DFT results

formula; space group; system; functional; elastic shear modulus [GPa]; elastic modulus [GPa]; lab value
Zr2AlN; P63/mmc; -; r2SCAN meta-GGA; 104; 254; -
cubic BaSnO3; -; -; r2SCAN meta-GGA; 103; 253; shear modulus 99.9 GPa (polycrystal, 95% dense, ultrasonic pulse-echo), Young's modulus 244 GPa (ceramic, 298 K, 95% dense)
CaNiGa2; Cmcm; -; r2SCAN meta-GGA; 39; 98; -
NaLi2NbO4; Pc; no spin; r2SCAN meta-GGA; 24; 63; -
CeAuGe; P63mc; -; r2SCAN meta-GGA; 46; 117; -
fluorite UO2; -; -; r2SCAN+U; 86.7; 228; shear modulus 83 GPa (uraninite, 298 K), Young's modulus 192 GPa (ceramic, depleted uranium)
BaZnSb2; I4/mmm; -; r2SCAN meta-GGA; 25; 63; -
Si3(PO4)N3; R3m; -; r2SCAN meta-GGA; 139; 349; -
Sc2CuSi2; C2/m; -; r2SCAN meta-GGA; 75; 184; -
Pt5CuGa2; I4/mmm; -; r2SCAN meta-GGA; 87.6; 233; -
CrAsO4; I41md; -; r2SCAN+U; 122; 309; -
zinc-blende GeC; F-43m; -; r2SCAN meta-GGA; 162; 378; -